Calculated properties

Within LDA, SnSSe (Cm) (remark: doubtful: it includes the strain energy of another functional's geometry) is found to have a formation energy of -0.45 eV per atom.
Measurements on As2Se3 (P21/c) find a formation enthalpy of -85.9 kJ/mol, or -0.178 eV per atom (at 298 K, by fluorine combustion calorimetry). Within PBE+D3, diarsenic triselenide (As2Se3) (#14) is found to have a formation energy of -0.10 eV per atom.
Sn2Si4C5Ge (#8) was studied in r²SCAN, where its formation energy equals 0.26 eV per atom.
ordered In0.5Ga0.5Se (#186) was studied in optB88-vdW (remark: doubtful: it includes the strain energy of another functional's geometry), where its formation energy equals -0.51 eV per atom.
Within r²SCAN, intermetallic Nb3MoCo8 (#115) (remark: doubtful: it includes the strain energy of another functional's geometry) is found to have a formation energy of -0.06 eV per atom.
Within revPBE, Ti2GeO6 (C222) (remark: doubtful: it includes the strain energy of another functional's geometry) is found to have a formation energy of -2.46 eV per atom.
TaSn3Se8 (P2/m) was studied in PBE+D3(BJ), where its formation energy equals -0.44 eV per atom.
In the lab, TiO2 (phase not stated) shows a formation enthalpy of -218 kcal/mol (298 K). Within r²SCAN, TiO2 (P3121) is found to have a formation energy of -3.19 eV per atom.
Within PBE, the tantalum niobium carbide Ta2NbC3 (#71) is found to have a formation energy of -0.65 eV per atom.
Mg3ZnTe4 (P63mc) was studied in PBEsol (remark: doubtful: it includes the strain energy of another functional's geometry), where its formation energy equals -0.70 eV per atom.
In4GaSb3As2 (Cm) was studied in PBEsol, where its formation energy equals -0.11 eV per atom.
Y2TeO6 (#148) was studied in PBEsol, where its formation energy equals -2.54 eV per atom.
Within PW91, ordered Sn0.5Si0.5O2 (#4) (remark: doubtful: it includes the strain energy of another functional's geometry) is found to have a formation energy of -2.04 eV per atom.
ordered In0.4Ga0.4Al0.2P0.2As0.8 (#8) was studied in vdW-DF (remark: doubtful: it includes the strain energy of another functional's geometry), where its formation energy equals -0.33 eV per atom.
Within r²SCAN, TaNO (#12) (remark: doubtful: it includes the strain energy of another functional's geometry) is found to have a formation energy of -2.16 eV per atom.
Within PET-OMat-S (machine-learned potential), Co3NiCu (Imm2) is found to have a formation energy of 0.06 eV per atom.